Simulation summary

monoclinic LuRb<sub>2</sub>SbTe<sub>4</sub> (P2/m) by r²SCAN -> static dielectric constant 26.7
tetragonal BiIn<sub>2</sub>Pt<sub>4</sub>Ti<sub>4</sub>Sb (I-4) by vdW-DF3-opt2 -> calculated band gap 0.72 eV
TiNbB2 (Pm) by r²SCAN -> theoretical density 6.132 g/cm³, ⟨d<sub>NN</sub>⟩ 2.110 Å, mean separation ⟨d⟩ between niobium and its 7 closest neighbors 2.418 Å, mean separation ⟨d⟩ between titanium and its 7 closest neighbors 2.411 Å
monoclinic SnTiS<sub>2</sub>Te<sub>2</sub> (C2) by PET-OMat-S (machine-learned potential) -> softest optical mode frequency at q = 0 (negative if unstable) 20.89 cm⁻¹
rhombohedral RhNaSe<sub>2</sub> (R-3m) by PET-MAD-S 1.6 (machine-learned potential) -> bulk modulus B<sub>0</sub> 57 GPa
hexagonal ZnTe (P6<sub>3</sub>mc), -1.5% uniaxial strain along [11-20] by GGA-PBEsol -> calculated band gap 1.22 eV [observed: ZnTe (P63mc): band gap = 2.3 eV (nanostructure, micro-photoluminescence of single nanowires at room temperature)]
Rb4ZnSb2 (R-3m) by HSE -> theoretical density 3.187 g/cm³, ⟨d<sub>NN</sub>⟩ 3.209 Å, a 6.291 Å, unit cell dimension c 29.68 Å, average distance from the Rb site to its first coordination shell 3.824 Å
tetragonal Pd<sub>4</sub>Nb (I4/m) by AM05 -> DOS near E<sub>F</sub> (about ±0.2 eV) 0.768 states/eV per atom
tetragonal PdCu<sub>2</sub>Ti<sub>3</sub> (P4/mmm), on the lattice of Ti3Ir2Pd by r²SCAN-L -> DOS near E<sub>F</sub> (about ±0.2 eV) 1.509 states/eV per atom
tetragonal NiLaCa<sub>2</sub> (P4mm) by r²SCAN+rVV10 -> E<sub>f</sub> -0.03 eV atom⁻¹
trigonal SnGeSi<sub>4</sub> (P3m1) by r²SCAN -> orientationally averaged effective hole mass (harmonic average) 0.171 m₀
orthorhombic Al<sub>2</sub>GaSb<sub>3</sub> (Imm2) by SCAN+rVV10 -> calculated direct gap E<sub>g</sub>,dir 1.148 eV
trigonal Co<sub>6</sub>N (P-31m) by r²SCAN -> magnetic moment per atom 1.64 Bohr magnetons per atom
trigonal ZrY<sub>2</sub>N<sub>3</sub> (P-3m1) by HSE (remark: without LO-TO splitting) -> highest phonon wavenumber at q = 0 (without LO–TO splitting) 520 cm⁻¹
CsCaP (P4/nmm), at 4 GPa by HSE -> calculated band gap 2.26 eV
wurtzite ZnS (P6<sub>3</sub>mc), +2.25% shear strain between [1-100] and [0001] by vdW-DF3-opt2 (remark: without LO-TO splitting) -> highest phonon wavenumber at q = 0 (without LO–TO splitting) 333 cm⁻¹ [observed: unstrained ZnS (F-43m): highest zone-centre phonon = 277 cm⁻¹ (Raman scattering at room temperature)]
tetragonal ZnAuZr<sub>2</sub> (P4/mmm) by TPSS -> E<sub>f</sub> -0.38 eV atom⁻¹
Ga3BP3Sb (Amm2) by PET-OMat-S (machine-learned potential) -> ω<sub>max</sub>(Γ) of the simulation cell 597.2 cm⁻¹
rhombohedral Hg<sub>3</sub>BeTeS<sub>3</sub> (R3m), -2.4% uniaxial strain along [1-100] by GGA-PBEsol -> E<sub>strain</sub> 2.111 meV per atom, uniaxial stress σ (positive in tension) -1.138 GPa
K3PS4 (I-43m) by SOGGA11-X -> calculated direct gap E<sub>g</sub>,dir 5.827 eV
monoclinic Al<sub>4</sub>NP<sub>2</sub>As (Pm) by r²SCAN -> softest optical mode frequency at q = 0 (negative if unstable) 93.87 cm⁻¹
rhombohedral VS<sub>2</sub> (R-3m), +0.8% biaxial strain in the (0001) plane by LDA -> DOS near E<sub>F</sub> (about ±0.2 eV) 0.772 states/eV per atom, average v<sub>F</sub> 2.870 10⁵ m/s, maximum atom-resolved spin moment 0.000 μ_B, E<sub>strain</sub> 1.481 meV per atom, direction-averaged in-plane stress σ<sub>ip</sub> (positive for tension) 1.689 GPa
trigonal Al<sub>3</sub>NiRu<sub>2</sub> (P-3m1), +1.5% biaxial strain in the (0001) plane by GGA-PBEsol -> softest optical mode frequency at q = 0 (negative if unstable) 178.5 cm⁻¹
trigonal SnNbHfC (P-3m1) by r²SCAN+SOC -> atomic volume 16.6 Å³/atom